Calculated properties

| Compound | Symmetry | System | Theory | Remark | Result | expt. |
|---|---|---|---|---|---|---|
| Pb₂NbTiO₆ | P4/mmm | +1.2% biaxial strain in the (110) plane | PBEsol | doubtful: the k-mesh, or the interpolation on it, may be too coarse | electronic density of states near the Fermi level (within about 0.2 eV) 0.237 states/eV per atom | - |
| BiSbTe₃ | R-3m | +3% uniaxial strain along [1-100] | PET-OMAD-S+D3(BJ) (machine-learned potential) | - | strain energy per atom 2.270 meV/atom; stress along the uniaxial loading direction (positive for tension) 0.772 GPa | - |
| CsCl-type CsBr | Pm-3m | - | PBE | - | D_calc 4.163 g/cc; mean distance to the closest neighbouring atom 3.806 angstrom; cell parameter a 4.395 angstrom; mean distance between the cesium site and the 8 closest atoms 3.806 angstrom | density = 4.44 g/cm³ (cubic), a = 4.29 Å (CsCl type (B2), 298 K) |
| Mg3ZnO4 | Cmmm | - | PBE | - | bulk elastic modulus 155 GPa | - |
| cubic BN | - | +1.2% uniaxial strain along [110] | non-SCC DFTB (tight binding) | - | volume 6.4 Å³ per atom | unstrained BN (F-43m): volume = 5.91 Å³/atom (diffraction) |
| ordered Ba₀.₅Ca₀.₅CrO₃ | P4/mmm | spins alternating (001) planes | PBEsol | - | electronic density of states near the Fermi level (within about 0.2 eV) 0.564 states/eV per atom; largest atomic spin magnetic moment 1.380 μ_B; energy relative to the FM-initialized state -104.5 meV per Cr atom | - |
| ordered GeSe₀.₅S₀.₅ | - | free-standing 2D crystal | PBE | - | E_vac − E_CBM 3.25 eV | - |
| TiSi₅C₆ | P3m1 | - | PBE | - | calculated band gap 0.94 eV | - |
| coloradoite (HgTe) | - | - | PBEsol | without LO-TO splitting | highest-frequency Γ mode without LO–TO splitting 111 cm^-1 | HgTe (zinc blende, F-43m): highest zone-centre phonon = 116 cm⁻¹ (film, 1.5 K, resonant Raman scattering) |
| CaAl₂HfO₆ | P4/mmm | - | MACE-MPA-0 (machine-learned potential) | - | elastic modulus C44 121.4 GPa; Poisson's ratio νH in the Hill approximation 0.244; longitudinal sound velocity vl (polycrystalline) 7.514 km s⁻¹; transverse wave speed cT in a polycrystalline solid 4.372 km s⁻¹; Debye temperature from elastic constants 670.7 K | - |
| CoNiSi₄ | P4/mmm | -3.6% biaxial strain in the (001) plane | GFN1-xTB (tight binding) | - | volume 14.2 Å³ per atom | - |
| BiCl₃ | Pm-3m | -1% biaxial strain in the (001) plane | PBEsol | - | lowest zone-center optical phonon frequency (negative if imaginary) -35.10 cm^-1 | - |
| Sr₂NbInO₆ | Fm-3m | at 1.5 GPa | HSE06@PBE | - | calculated band gap 5.66 eV | - |
| VW₂MoSi₈ | P2/m | - | r²SCAN | - | electronic density of states near the Fermi level (within about 0.4 eV) 0.237 states/eV per atom | - |
| zinc-blende SiGe | F-43m | - | rSCAN | - | ΔEf 0.02 eV/atom | - |
| LiCaBr₃ | Pm-3m | - | r²SCAN | - | D_calc 2.654 g/cc; mean distance to the closest neighbouring atom 3.054 angstrom; cell parameter a 5.640 angstrom; mean distance between the lithium site and the 12 closest atoms 3.988 angstrom | - |
| LuAgPF | R3m | - | PBE+D3(BJ) | - | volume 16.4 Å³ per atom | - |
| ordered In₀.₇₅Ga₀.₂₅N | Cm | Cm order with 46% unlike pairs | PBEsol | doubtful: it relaxed to a cell whose proportions differ from the given one's by over 8% | ΔE relative to the Cm ordered structure (42% unlike pairs) -12.44 meV/atom | - |
| TiGe₃O₈ | C2/m | - | RPBE | - | calculated direct gap Eg,dir 2.050 eV | - |
| CoPdSi₂ | P2₁ | +1.2% uniaxial strain along [100] | r²SCAN | - | electronic density of states near the Fermi level (within about 0.2 eV) 0.399 states/eV per atom; strain energy per atom 0.709 meV/atom; stress along the uniaxial loading direction (positive for tension) 1.488 GPa | - |
| Li₂VBiO₆ | R3 | - | PBEsol | doubtful | electron effective mass 0.66 m_e | - |
| InGaAl₄Sb₆ | P3m1 | -0.8% biaxial strain in the (0001) plane | PBE | - | cell parameter a 4.416 angstrom; c-axis lattice parameter 21.88 angstrom; D_calc 4.596 g/cc; mean distance to the closest neighbouring atom 2.701 angstrom; minimum distance from Sb to its nearest neighbors 2.682 angstrom; maximum first-shell bond length around antimony 2.854 angstrom | - |
| ordered Hf₀.₇₅Zr₀.₂₅N | Pm-3m | - | r²SCAN | - | electronic density of states near the Fermi level (within about 0.2 eV) 0.306 states/eV per atom | - |
| CaSn₂ZnO₄ | P4mm | at 2 GPa | PBE+D3(BJ) | - | volume 14.6 Å³ per atom | - |
| CdZnSeTe | P3m1 | - | PET-MAD-S 1.6 (machine-learned potential) | - | lowest zone-center optical phonon frequency (negative if imaginary) 38.07 cm^-1 | - |
| MgMnS₂ | P-4m2 | - | PBE | - | transverse wave speed cT in a polycrystalline solid 2.620 km s⁻¹; Debye temperature from elastic constants 313.1 K | - |
| BeBrCl | Pbam | -1% uniaxial strain along [001] | PBE+D3(BJ) | - | static relative permittivity 3.8 | - |
| ordered Ba₁.₅Sr₁.₅GeS | P-4m2 | - | PET-OMat-S (machine-learned potential) | - | ΔEf -0.84 eV/atom | - |
| oxygen-deficient perovskite Ca₂Mn₂O₅ | Pbam | - | PBE+U | - | largest atomic spin magnetic moment 3.810 μ_B | - |
| TaNbO₅ | Cmmm | - | PET-OMAD-S (machine-learned potential) | - | volume 18.8 Å³ per atom | - |
| HfZrO₃Se | Pmm2 | - | PBE | doubtful: it relaxed to a cell whose proportions differ from the given one's by over 8% | calculated band gap 1.19 eV | - |
| AuCuGa₂O₄ | P-6m2 | - | MACE-MPA-0 (machine-learned potential) | - | ΔEf -1.37 eV/atom | - |